Formula & Space group & Case & lab value & Theory & Remark & Result \\
\hline
Al$_{3}$PdZr$_{2}$ & No. 166 & uniaxially strained by +1.5% along [1-100] & - & PET-OMat-S (machine-learned potential) & without LO-TO splitting & highest-frequency Γ mode without LO–TO splitting 430 1/cm \\
Pb3GeSe4 & P4/mmm & - & - & DFT-r2SCAN & without LO-TO splitting & highest-frequency Γ mode without LO–TO splitting 163 1/cm \\
Ca$_{2}$GaO$_{6}$Pt & No. 148 & under 12 GPa & - & r²SCAN-L & - & N(E) within ~0.2 eV of E$_{F}$ 0.512 states/eV per atom \\
HfTa$_{2}$W$_{3}$ & No. 164 & - & - & DFT (LDA) & doubtful: it includes the strain energy of another functional's geometry & formation enthalpy 0.03 eV/atom \\
hexagonal cadmium telluride & - & +2% isotropic strain within the (11-20) plane & unstrained CdTe (F-43m): highest zone-centre phonon 141 cm⁻¹ (Raman scattering) & DFT-PBEsol & without LO-TO splitting & highest-frequency Γ mode without LO–TO splitting 138 1/cm \\
NiRu$_{5}$ & No. 187 & - & - & DFT-r2SCAN & - & formation enthalpy 0.06 eV/atom \\
iron(III) tantalate (FeTaO$_{4}$) & No. 22 & - & - & PET-OMat-S (machine-learned potential) & - & V/N 12.8 Å³ per atom \\
AlN$_{2}$Sc & No. 160 & - & - & MACE-MPA-0 (machine-learned potential) & - & V/N 12.6 Å³ per atom \\
PdAu4Sn & C2/m & +1.5% biaxial strain in the (010) plane & - & DFT-PBEsol & - & N(E) within ~0.2 eV of E$_{F}$ 0.354 states/eV per atom; strain-induced change in total energy 2.170 meV atom⁻¹; ⟨σ$_{∥}$⟩ (tension positive) 1.205 GPa \\
Hf2PtSe6 & P-3m1 & on the lattice of Hf2PtS6 & - & r²SCAN+D3(BJ) & - & N(E) within ~0.2 eV of E$_{F}$ 0.089 states/eV per atom \\
NaGaSnO4 & I-4 & - & - & DFT-PBEsol & - & direction-averaged hole mass m$_{h}$ (harmonic mean) 1.184 mₑ; G$_{H}$ 18.01 GPa; modulus of elasticity (Hill average) 46.91 GPa; second-order elastic constant C$_{11}$ 78.50 GPa; second-order elastic constant C$_{12}$ 31.87 GPa \\
BrCl$_{4}$Fr$_{2}$Na$_{3}$ & No. 8 & - & - & DFT-r2SCAN & - & formation enthalpy -2.06 eV/atom \\
Mg$_{2}$O$_{8}$PbSnZn$_{2}$ & No. 12 & - & - & DFT-PBEsol & - & lowest optical phonon frequency at Γ (imaginary shown as negative) 80.71 1/cm \\
In3PAs2 & Imm2 & - & - & DFT-r2SCAN & - & lowest optical phonon frequency at Γ (imaginary shown as negative) 55.71 1/cm; average lattice thermal conductivity at 300 K 35.03 W m-1 K-1; κ$_{l}$,avg (300 K, no isotope scattering) 35.11 W m-1 K-1 \\
bismuth oxide (Bi$_{2}$O$_{3}$) & No. 114 & - & Bi2O3 (monoclinic, P21/c): refractive index 2.45 (at 589 nm, only one index listed) & DFT-PBEsol & - & ⟨ε$_{∞}$⟩ 6.721; orientationally averaged refractive index in the long-wavelength limit 2.592; extraordinary minus ordinary refractive index 0.052 \\
GaMg$_{2}$Pt$_{2}$ & No. 12 & - & - & SG4 & - & theoretical band gap 0.00 eV \\
AsAu$_{2}$PSr$_{2}$ & No. 187 & - & - & vdW-DF-C09 & without LO-TO splitting & highest-frequency Γ mode without LO–TO splitting 209 1/cm \\
Ca2AgInTe4 & I-42m & - & - & DFT-HSE06 & - & V/N 39.4 Å³ per atom \\
AsCuGeP & No. 160 & - & - & DFT-PBEsol & - & lowest optical phonon frequency at Γ (imaginary shown as negative) 67.07 1/cm; phonon-induced electrical resistivity parallel to the basal plane at 300 K 28.97 μΩ cm; ρ$_{ph}$(300 K) along c 41.47 μΩ cm; λ 0.496; electronic mean free path ℓ at 300 K 7.291 nm \\
L12 Rh$_{3}$Zr & - & - & - & SCAN & - & theoretical band gap 0.00 eV \\
indium niobate (InNbO$_{4}$) & No. 119 & - & - & MS2 & doubtful: it includes the strain energy of another functional's geometry & formation enthalpy -2.24 eV/atom \\
Mg$_{2}$Se$_{3}$Sn$_{2}$Te & No. 8 & - & - & DFT-HSE06 & - & theoretical minimum direct band gap 1.107 eV \\
Ca$_{4}$O$_{5}$Sr & No. 87 & - & - & SOGGA & doubtful & m$_{e}$* 0.54 mₑ \\
strontium metasilicate (SrSiO$_{3}$) & No. 221 & uniaxially strained by -0.8% along [110] & - & PET-MAD-S 1.6 (machine-learned potential) & - & average lattice thermal conductivity at 300 K 16.61 W m-1 K-1; κ$_{l}$,avg (300 K, no isotope scattering) 16.72 W m-1 K-1 \\